First-principles data

[GW (G₀W₀@PBE)] ordered Mg0.5Zn0.5O in R-3m, No. 166: computed band gap = 4.53 eV; vs experiment: Mg0.5Zn0.5O (alloy): band gap = 4.5 eV (film)
[PBEsol+D3(BJ)] Ag2AlCu in P3m1, No. 156, at 2.5 GPa: computed band gap = 0.00 eV
[PBE0@PBE] sodalite-type Al6Ca4O12S in I-43m, No. 217: computed band gap = 5.53 eV
[DFT-PBE] RbLiTa2O6 in R32, at 5 GPa: computed band gap = 2.50 eV
[PBE0] O6Pb2SnTi in Fm-3m, No. 225 (remark: doubtful: the step to a band edge, which was taken from another method's bands, may not hold here): computed band gap = 4.80 eV
[DFT-r2SCAN] rammelsbergite (As2Ni) in Pnnm, No. 58: computed band gap = 0.00 eV; vs experiment: band gap = 0.05 eV (β, rammelsbergite, marcasite type, ceramic, approximate thermal gap from 400-500 K data, sintered sample, resistivity versus temperature)
[DFT-PBEsol] 4H-Au, started as P63/mmc: computed band gap = 0.00 eV; vs experiment: Au (phase not stated): band gap = 0 eV (a metal, no gap)
[RPBE] PSTe2Y2 in P-3m1, No. 164: computed band gap = 0.00 eV
[DFT-PBEsol] ordered In0.5Ga0.5N in P-4m2, No. 115: computed band gap = 0.29 eV; vs experiment: In0.5Ga0.5N (alloy, wurtzite, P63mc): band gap = 1.75 eV (film, 295 K, optical absorption)
[DFT-r2SCAN] SnGe3 in P-4m2, +2% uniaxial strain along [110]: computed band gap = 0.00 eV
[DFT-r2SCAN] VMoN2 in P3m1, on the lattice of NbMoN2: computed band gap = 0.00 eV
[DFT-HSE06] O6ScSr2Ta in Pmm2, No. 25: computed band gap = 2.81 eV
[PBE0@PBE] dolomite C2CaMgO6: computed band gap = 8.06 eV
[DFT-PBEsol] Bi2FeNiO6 in R3, No. 146: computed band gap = 0.00 eV
[MS2] Sn6C5 in C2/m: computed band gap = 0.00 eV
[DFT (LDA)] V2WMoS8 in Pmm2, +1.5% biaxial strain in the (010) plane, other dimensions held: computed band gap = 0.00 eV
[DFT (LDA)] Ba2FeMoSe6 in I4/m, No. 87, at 4.5 GPa (remark: doubtful): computed band gap = 0.00 eV
[DFT-PBE] FLi, +1% uniaxial strain along [001], other dimensions held: computed band gap = 8.78 eV; vs experiment: unstrained FLi (NaCl structure, Fm-3m): band gap = 13.6 eV
[DFT-PBE] Al4P3Sb in R3m: computed band gap = 0.15 eV
[DFT-HSE06] wurtzite AlSb: computed band gap = 1.57 eV; vs experiment: AlSb (zincblende, F-43m): band gap = 1.62 eV
[GFN1-xTB (tight binding)] ordered Ge0.5Si2.5N4 in R-3m, No. 166, at 12 GPa: computed band gap = 2.50 eV
[DFT-PBE] WSiAs in P4/nmm, on the lattice of NbSiAs: computed band gap = 0.00 eV
[HSE06@PBE] GaN, +1% uniaxial strain along [11-20]: computed band gap = 2.86 eV; vs experiment: unstrained GaN (P63mc): band gap = 3.4 eV (bulk)
[HSE06@PBE] La4OS5 in Cm, No. 8: computed band gap = 3.35 eV